Computed values

According to PBE+D3(BJ), zinc-blende BeSe (space group F-43m) (-2.4% uniaxial strain along [111]) (remark: without LO-TO splitting) has a top zone-centre optical mode of 542 cm-1. Measurements on BeSe (F-43m) find a highest zone-centre phonon of 501 cm⁻¹ (film, Raman scattering). At the PBE level, monoclinic Mn₂SrO₄ (space group C2/c) (+1.5% axial strain along [100] at fixed cross-section) shows a largest local spin magnetic moment μ_spin of 2.959 Bohr magnetons, an E(ε) − E(0) of 1.069 meV atom⁻¹ and a uniaxial normal stress (compression negative) of 1.784 GPa.